MoWO6 [Cmm2] by DFT (PBEsol) => ΔHf -2.09 eV/atom
HfZrPtS6 [Cm], on the lattice of HfZrPtSe6 by HSE06 hybrid DFT => calculated smallest valence-to-conduction band gap at the same k-point 2.145 eV
Li2AgPSe2S2 [Fmm2] by SevenNet-0 (machine-learned potential) => GH 7.62 GPa, isotropic Young's modulus in the Voigt–Reuss–Hill (VRH) scheme 20.87 GPa, highest zone-center phonon frequency of the computed cell 439.2 cm⁻¹, E_mix (ref. Li2AgPS4 and Li2AgPSe4, both I-42m) 3.369 meV/atom, Poisson's ratio νH in the Hill approximation 0.370, longitudinal wave speed cL in a polycrystal 3.260 km/s
HfPdCuIn [F-43m], biaxially strained by +4.5% in the (110) plane, cell otherwise fixed by r²SCAN+D3(BJ)-ATM+SOC => calculated band gap 0.00 eV
Au2PdCuIn2 [P-4m2] by HSE06 hybrid DFT (remark: without LO-TO splitting) => highest optical phonon frequency at Γ 166 cm⁻¹
LaBi2O4Br [P4/mmm], under uniaxial strain of -0.8% in the [100] direction by r2SCAN meta-GGA => E_strained − E_unstrained 0.438 meV/atom, uniaxial normal stress (compression negative) -0.940 GPa
AuIn [P4/nmm] by r²SCAN+SOC => volume 21.5 Å3/atom
HfNiSi4 [C2/m] by r²SCAN+rVV10 => volume 15.3 Å3/atom
ScTiCu4In2 [P4/mmm] by AM05 => volume 15.2 Å3/atom
InAl4P3As2 [R3m], at 1.5 GPa by r²SCAN+D3(BJ) => average high-frequency dielectric constant 8.032, directionally averaged long-wavelength refractive index 2.834, double refraction (ne − no) 0.022
InGa4PAs4 [R3m], at 2 GPa by DFT (PBEsol) (remark: without LO-TO splitting) => highest optical phonon frequency at Γ 365 cm⁻¹
BaCa3Se4 [Pm-3m] by PET-OMAD-S (machine-learned potential) => volume 28.4 Å3/atom
Pb2BO3Br [P321] by DSH => calculated band gap 5.16 eV; vs expt.: band gap = 3.33 eV (UV absorption edge)
CrNi2 [Immm], on the lattice of MoNi2 by SevenNet-l3i5 (machine-learned potential) => lowest q = 0 optical phonon frequency ν_opt (minus sign if imaginary) 120.7 cm⁻¹
Nb3Mo2 [I4/mmm] by HSE12+SOC => volume 16.7 Å3/atom
RbNa2AgO2 [Pnnm], at the lattice parameters of RbNa2AuO2 by r²SCAN0 => calculated band gap 4.12 eV